First-principles data

Bi3SbSe6 (R3m)
functional: PET-OMAD-S+D3(BJ) (machine-learned potential)
lowest optical phonon frequency at Γ (imaginary shown as negative): 27.27 cm-1

BiSBr (P6_3mc)
functional: r2SCAN+rVV10
calculated lowest direct bandgap: 2.030 eV
experiment: BiSBr (Pnma): smallest direct gap = 2.03 eV (film, photothermal deflection spectroscopy)

Sn2Ge3S2Te3 (Cm)
functional: hybrid DFT (HSE06)
calculated E_gap: 0.57 eV

Cs2TeF4Cl2 (I4/mmm)
functional: DFT-PBEsol
polycrystalline shear wave velocity: 1.022 km s⁻¹
Debye temperature derived from elastic moduli: 109.9 K

zircon-type ScVO4
functional: LAK
calculated lowest direct bandgap: 3.209 eV
experiment: optical gap = 3.49 eV (77 K, lowest band of the luminescence excitation spectrum)

CdIn2PbO6 (R-3)
functional: hybrid DFT (HSE06)
calculated lowest direct bandgap: 1.425 eV
harmonic mean of the directional hole effective masses: 1.432 m0

Na2AsH (I4mm)
functional: WC
calculated E_gap: 0.89 eV

CsK2F3 (P-3m1)
functional: DFT (LDA)
remark: doubtful: it includes the strain energy of another functional's geometry
formation energy per atom: -2.86 eV/atom